Simulation summary

We ran vdW-DF3-opt2 on ordered K$_{0.5}$Li$_{0.5}$CuBr$_{2}$ (I222) and found that its formation enthalpy is -1.14 eV atom⁻¹.
When Li$_{2}$CdSiSe$_{4}$ (I$\bar{4}$) (-1.6% uniaxial deformation along [100]) is calculated with DFT-HSE06, the volume per atom is 24.2 Å³/atom.
We ran DFT-PBEsol on intermetallic PdGa$_{2}$ (I4/mcm) and found that its formation enthalpy is -0.44 eV atom⁻¹.
When Au$_{2}$GeSe$_{3}$ (Imm2) is calculated with HSE12s+SOC, the D(E) averaged from about 0.2 eV below to about 0.2 eV above E$_{F}$ is 0.124 states/eV per atom.
When Ru3AlNi2 (P3m1) is calculated with DFT-PBEsol, the lowest zone-center optical phonon frequency (negative if imaginary) is 83.87 1/cm.
When AuSiP$_{2}$ (P$\bar{4}$m2) is calculated with DFT (LDA), the formation enthalpy is -0.12 eV atom⁻¹.
When CaAg$_{2}$GeS$_{4}$ (I222) is calculated with DFT-HSE06, the theoretical band gap E$_{g}$ is 1.31 eV.
We ran SevenNet-0 (machine-learned potential) on YBiOS$_{2}$ (Ima2) and found that its formation enthalpy is -1.59 eV atom⁻¹.
When intermetallic Ti$_{2}$PdAl$_{3}$ (R$\bar{3}$m) is calculated with PET-OMat-S (machine-learned potential), the lowest zone-center optical phonon frequency (negative if imaginary) is 107.5 1/cm.
We ran DFT-PBEsol on Ca4PBr5 (C2/m) (remark: without LO-TO splitting) and found that its ω$_{max}$(Γ) is 280 1/cm.
When the calcium bismuth sulfide CaBiS$_{3}$ (C2/m) is calculated with PET-OMAD-S (machine-learned potential), the formation enthalpy is -0.93 eV atom⁻¹.
We ran DFT-PBEsol on Pb5S4Te (C2/m) and found that its formation enthalpy is -0.51 eV atom⁻¹.
We ran MGGAC on BeAl$_{2}$Te$_{3}$Se (P1) (-3% uniaxial deformation along [100]) and found that its theoretical E$_{g}$^dir is 2.609 eV.
We ran DFT (LDA) on TiPtS3Se (P3m1) and found that its volume per atom is 18.3 Å³/atom.
When intermetallic Ti$_{5}$Cu$_{3}$ (P4/mmm) is calculated with DFT-r2SCAN, the D(E) averaged from about 0.2 eV below to about 0.2 eV above E$_{F}$ is 0.785 states/eV per atom.
When In$_{2}$Al$_{2}$AsBi$_{3}$ (R3m) is calculated with DFT-r2SCAN, the density is 6.250 g/cc, the average nearest-neighbour interatomic distance is 2.689 Å, the length of lattice vector a is 4.524 Å, the cell length c is 44.30 Å and the average distance from the Bi site to its 4 nearest neighbors is 2.808 Å.
When LaYFe2Ge2Si4 (Amm2) (on the lattice of LaYRu2Ge2Si4) is calculated with DFT-HSE06, the theoretical band gap E$_{g}$ is 0.00 eV.
We ran DFT-HSE06 on CuGePTe (R3m) and found that its volume per atom is 23.1 Å³/atom.
When Ca$_{4}$TeSI$_{2}$ (P2/m) is calculated with r2SCAN+SOC, the formation enthalpy is -1.70 eV atom⁻¹.
We ran DFT-HSE06 on ordered In$_{2}$S$_{2.5}$Te$_{0.5}$ (C2/m) and found that its theoretical band gap E$_{g}$ is 0.22 eV.
We ran DFT-PBEsol on NbTa7 (P4/mmm) (remark: without LO-TO splitting) and found that its ω$_{max}$(Γ) is 196 1/cm.
We ran DFT (LDA) on CrB-type NiB and found that its volume per atom is 7.7 Å³/atom. Experiment gives it a volume of 8.02 Å³/atom (diffraction).
We ran DFT (LDA) on intermetallic ZrAgAl (P$\bar{6}$m2) and found that its volume per atom is 17.8 Å³/atom.
We ran DFT-r2SCAN on ordered Ga$_{0.4}$Al$_{0.6}$Sb (C2) and found that its density is 4.702 g/cc, its average nearest-neighbour interatomic distance is 2.665 Å, its length of lattice vector a is 13.78 Å, its unit cell dimension b is 6.165 Å, its cell length c is 9.747 Å and its β angle of the conventional unit cell is 135.0 °.
When the hafnium tantalum nitride HfTa$_{5}$N$_{6}$ (P$\bar{6}$m2) (cell parameters taken from HfZr$_{5}$N$_{6}$) is calculated with optB86b-vdW, the D(E) averaged from about 0.4 eV below to about 0.4 eV above E$_{F}$ is 0.315 states/eV per atom.
When Sn2GeSi (C2) (+2.4% uniaxial strain along [100], other dimensions held) is calculated with PET-OMat-S (machine-learned potential) (remark: without LO-TO splitting), the ω$_{max}$(Γ) is 392 1/cm.
When intermetallic Mo$_{4}$W$_{5}$ (P$\bar{3}$m1) (strained +4.5% in shear between [1$\bar{1}$00] and [0001]) is calculated with EAM (force field) (remark: without LO-TO splitting), the ω$_{max}$(Γ) is 257 1/cm.
We ran rev-vdW-DF2 on intermetallic CoPt$_{2}$Ni$_{2}$ (I4mm) (remark: doubtful: it includes the strain energy of another functional's geometry) and found that its formation enthalpy is -0.05 eV atom⁻¹.
We ran PBE0 on CsGeO$_{6}$I (P312) and found that its theoretical band gap E$_{g}$ is 5.43 eV.
When intermetallic MoMgZn$_{2}$ (P4/mmm) is calculated with PET-OMat-S (machine-learned potential), the volume per atom is 16.0 Å³/atom.
When CuV2O4 (Fd-3m) is calculated with WC (remark: not the ground state), the D(E) averaged from about 0.4 eV below to about 0.4 eV above E$_{F}$ is 0.777 states/eV per atom, the near-E$_{F}$ spin polarization is 74.27 % and the largest atomic spin magnetic moment is 1.133 μ_B.
When ordered Sn$_{0.25}$Si$_{0.75}$ (Cmcm) (-2.25% (100) biaxial strain, out-of-plane dimension fixed) is calculated with TASK, the D(E) averaged from about 0.2 eV below to about 0.2 eV above E$_{F}$ is 0.163 states/eV per atom.